According to r²SCAN, TiPtSi$_{2}$ (Pmmm) (ε_[010] = -1%, uniaxial) has a lattice constant a of 3.533 Å, a lattice constant b of 3.764 Å, a lattice constant c of 4.256 Å, a density of 8.774 g/cm³, a mean distance to the nearest neighbour of 2.581 Å and a shortest distance from Ti to its first shell of neighbours of 2.581 Å. At the r2SCAN+rVV10 level, FePtPdNi (P2/m) shows a net moment of 1.16 μB/atom. According to GGA-PBEsol, AgInSe$_{2}$ (silver indium diselenide) (P4$_{2}$/m) (remark: doubtful: it relaxed to a cell whose proportions differ from the given one's by over 8%) has a mean electron mass of 0.40 m_e. According to optB86b-vdW, Nb$_{6}$ON$_{5}$ (I4/mmm) has a density of states within about 0.4 eV of the Fermi level of 0.578 states/eV per atom. At the HSE06+D3(BJ) level, TaPCl (Cm) (+2% isotropic strain within the (001) plane) shows a density of states within about 0.2 eV of the Fermi level of 0.153 states/eV per atom. At the HSE level, Cs$_{4}$IrS$_{4}$ (C2/m) (remark: not the ground state) shows a volume of 36.6 Å³/atom. At the GGA-PBEsol level, CdAuF$_{5}$ (P-1) (remark: doubtful) shows a mean electron mass of 3.00 m_e. According to GGA-PBEsol, Co$_{5}$Ni$_{3}$Pt$_{2}$ (Amm2) (under +2.25% shear between [010] and [001]) has a net moment of 1.13 μB/atom. According to GGA-PBEsol, Co$_{5}$SnAs$_{2}$ (Immm) has a net moment of 0.07 μB/atom. At the optPBE-vdW level, Ba$_{5}$Si (P4/mmm) shows an energy of formation of -0.08 eV/atom. According to optB88-vdW, PbS (lead sulphide) (P6$_{3}$mc) (+2% isotropic strain within the (0001) plane) has a theoretical band gap of 0.24 eV. Experimentally, unstrained PbS (cubic, Fm-3m) has a band gap of 0.41 eV (298 K). According to r²SCAN, BaZn$_{2}$Si$_{2}$O$_{7}$ (Cmcm) (under +1.5% shear between [100] and [001]) has a mean distance to the nearest neighbour of 1.762 Å, a shortest distance from Zn to its first shell of neighbours of 1.944 Å and a longest distance from Zn to its first shell of neighbours of 1.987 Å. At the AM05 level, Zn$_{2}$HgS$_{2}$Te (I-4m2) (at a pressure of 1.5 GPa) shows a mean electron mass of 0.08 m_e. According to SevenNet-0 (machine-learned potential), Ca$_{6}$In$_{2}$O (Fm-3m) (remark: without LO-TO splitting) has a top optical phonon of 266 cm-1. At the GGA-PBEsol level, VMnIrRh (Pmmm) (+4.5% isotropic strain within the (001) plane) (remark: doubtful) shows a net moment of 0.39 μB/atom. According to HSE, Mg$_{3}$MnN$_{2}$O (P4/mmm) (remark: doubtful) has a volume of 11.3 Å³/atom. According to r2SCAN+rVV10, HfRhSn (Pnma) has a volume of 18.9 Å³/atom. According to HSE, Na$_{3}$AlF$_{6}$ (trisodium hexafluoroaluminate) (I4/mmm) (remark: doubtful) has a hole mass (harmonic mean over directions) of 5.624 m_e. At the MS-B86bl level, PbSnTe$_{2}$ (P-1) (P-1-ordered) shows a theoretical band gap of 0.18 eV. At the GGA-PBEsol level, Sc$_{2}$CrPt$_{9}$ (P4/mmm) shows a volume of 15.1 Å³/atom. At the PET-OMat-S (machine-learned potential) level, Hf$_{2}$OsIn (P4/mmm) shows a lowest optical phonon at the zone centre (negative if imaginary) of 68.09 cm⁻¹. According to PET-OMat-S+D3(BJ) (machine-learned potential), SbPOCl8 (Pnma) (at 1.5 GPa) (remark: without LO-TO splitting) has a top optical phonon of 1092 cm-1. According to WC, Si (Ia-3) has a volume of 18.1 Å³/atom. Experiment gives it a volume of 18.26 Å³/atom (diffraction). At the r²SCAN level, Y$_{2}$BiTe (Imma) shows a volume of 30.5 Å³/atom.